Formula	Space group	System	Method	Remark	Result	observed
ordered LiCl0.5Br0.5	No. 156	-1% equibiaxial strain in (0001)	DFT-PBEsol	-	strain normal to the (0001) plane 1.060 %	-
W2MoS6	No. 8	+2.4% equibiaxial strain in (001)	GFN1-xTB (tight binding)	doubtful	electron effective mass 0.73 m_e	-
PbTiO3	No. 38	at the lattice parameters of PbZrO3	DFT-PBE	-	lowest optical phonon at the zone centre (negative if imaginary) -158.8 cm⁻¹	-
YLaTa2O8	No. 5	-	DFT-PBE	doubtful	electron effective mass 1.37 m_e	-
Cu2Co3	No. 164	-	SevenNet-0 (machine-learned potential)	-	formation energy 0.47 eV/atom	-
CaMg14Nb	No. 187	-	DFT-PBE	-	calculated band gap 0.00 eV	-
Ni8CO	P4/mmm	+2% uniaxial strain along [001]	DFT-PBEsol	-	volume 10.2 Å³/atom	-
BaSr2Ti3O9	No. 164	+2.25% equibiaxial strain in (0001)	DFT (LDA)	-	calculated smallest direct gap 1.814 eV	-
OsRu3Sb8	No. 12	-	DFT-PBE	doubtful: it includes the strain energy of another functional's geometry	formation energy -0.17 eV/atom	-
α-PbO	P4/nmm	-	rev-vdW-DF2	without LO-TO splitting	highest zone-center phonon 396 cm-1	-
CdIn2Se4	No. 111	-	DFT-r2SCAN	-	electron effective mass 0.15 m_e	electron mass = 0.15 m_e (α, 300 K, thermoelectric power)
In2BSb3	No. 44	-2.4% uniaxial strain parallel to [001]	DFT-r2SCAN	-	density of states within about 0.2 eV of the Fermi level 0.050 states/eV per atom; energy relative to the unstrained cell 3.410 meV/atom; uniaxial stress, positive in tension -1.518 GPa	-
Ag2InTaO5	No. 99	-	CHGNet 0.3.0 (machine-learned potential)	-	lowest optical phonon at the zone centre (negative if imaginary) 20.30 cm⁻¹	-
Al4TeSeS2	P3m1	-	r2SCAN+D3(BJ)	-	formation energy -0.78 eV/atom	-
Hf4Mo2BN	P-3m1	-	revPBE	-	calculated band gap 0.00 eV	-
GeC3O8	C2	+1% uniaxial strain along [100]	DFT-r2SCAN	-	hole mass (harmonic mean over directions) 2.063 m_e; energy relative to the unstrained cell 0.286 meV/atom; uniaxial stress, positive in tension 1.439 GPa	-
ordered Ge0.75Si0.25	No. 156	-1.5% uniaxial strain parallel to [0001]	DFT-PBEsol	without LO-TO splitting	highest zone-center phonon 398 cm-1	-
BaNb3O6	No. 160	-	DFT (LDA)	-	density of states within about 0.2 eV of the Fermi level 0.341 states/eV per atom	-
ZrSi2O6	No. 5	-	DFT-PBEsol	-	electron effective mass 0.60 m_e	-
Hf2TiNiSi8	Pm	+4.5% biaxial strain in the (001) plane	DFT-PBEsol	-	calculated band gap 0.00 eV	-
PbGaSnH	P3m1	-	DFT-PBE	-	formation energy 0.18 eV/atom	-
Ru2FePb	No. 225	-	AM05	-	largest spin moment on one atom 3.094 μB; Poisson's ratio (Hill average) 0.333; longitudinal speed of sound in a polycrystal 4.932 km/s; transverse speed of sound in a polycrystal 2.466 km/s; elastic Debye temperature 333.7 K	-
Fe3ZnC	No. 221	-	DFT (LDA)	-	density of states within about 0.2 eV of the Fermi level 0.668 states/eV per atom; spin polarisation near the Fermi level -75.69 %; largest spin moment on one atom 1.459 μB	-
PtCu2Al	No. 160	-	EAM (force field)	-	elastic constant C11 208.1 GPa; elastic constant C12 112.9 GPa; elastic constant C13 90.53 GPa; elastic constant C33 257.2 GPa; elastic constant C44 22.44 GPa	-
γ-TiAl	P4/mmm	+2.4% biaxial strain in the (100) plane	DFT-r2SCAN	without LO-TO splitting	highest zone-center phonon 288 cm-1	-
InGa2P3	No. 119	-3.6% uniaxial strain parallel to [100]	rev-vdW-DF2	-	electron effective mass 0.07 m_e	-
ordered W0.5Mo0.5S1.5Te0.5	No. 156	-3% equibiaxial strain in (0001)	DFT-HSE06	-	calculated band gap 1.02 eV	-
BiSb	P2/m	-	MS2	-	calculated band gap 0.00 eV	-
Pd3In3Sn2	No. 160	under an applied pressure of 6 GPa	DFT-PBE	-	density of states within about 0.2 eV of the Fermi level 0.400 states/eV per atom	-
orthorhombic NaTaO3	No. 62	-	DFT-PBE	without LO-TO splitting	highest zone-center phonon 915 cm-1	-
α-quartz SiO2	P3221	-	SevenNet-0 (machine-learned potential)	-	volume 13.4 Å³/atom	volume = 12.62 Å³/atom (diffraction)
In5P3As2	R3m	-	DFT-r2SCAN	-	hole mass (harmonic mean over directions) 0.117 m_e	-